DFT results

Crystal  Symmetry  System  measured  Theory  Theoretical energy band gap [eV]
B1 potassium fluoride  -  P = 8 GPa  KF (Fm-3m) at ambient pressure: band gap = 10.9 eV  optB88-vdW  7.2
AsGa6N5  P31m  (0001) in-plane biaxial strain of -0.8%  -  PBE  0.9
intermetallic Fe8Co7Ni  P4/mmm  P = 3 GPa  -  PBE  0.0
Ge2I3SbTe2  Cmcm  -  -  rev-vdW-DF2  0.0
O8PVY2  I-4m2  -  -  B3LYP  4.9
β-gallium oxide  -  -  band gap = 4.9 eV (direct)  HSE06@PBE  4.0
L21 AlFe2Nb  -  (001) in-plane biaxial strain of +0.75%  -  GLLB-SC  0.6
zirconium tin sulfide (ZrSn2S6)  -  2D sheet  -  LAK  1.6
GeSe2Sn  Pmc2_1  -  -  rev-vdW-DF2  0.6
lithium carbide (LiC)  Immm  -  -  GW (G₀W₀@PBE)  5.4
lanthanum platinum tin oxide (La2PtSnO6)  R-3  -  -  LAK  0.0
AlSb  F-43m  -  band gap = 1.63 eV (zincblende)  RPBE  1.2
strontium palladium tungsten oxide (Sr2PdWO6)  Fm-3m  -  -  HSE06  0.0
PZT 50/50 (Pb2ZrTiO6)  R3m  -  -  B3LYP  4.2
Ru2Co2Cu3Al7  P4mm  +0.8% biaxial strain in the (001) plane  -  PBE  0.0
cubic perovskite strontium titanate  -  -  band gap = 3.25 eV (perovskite, ellipsometry)  PBE0  4.1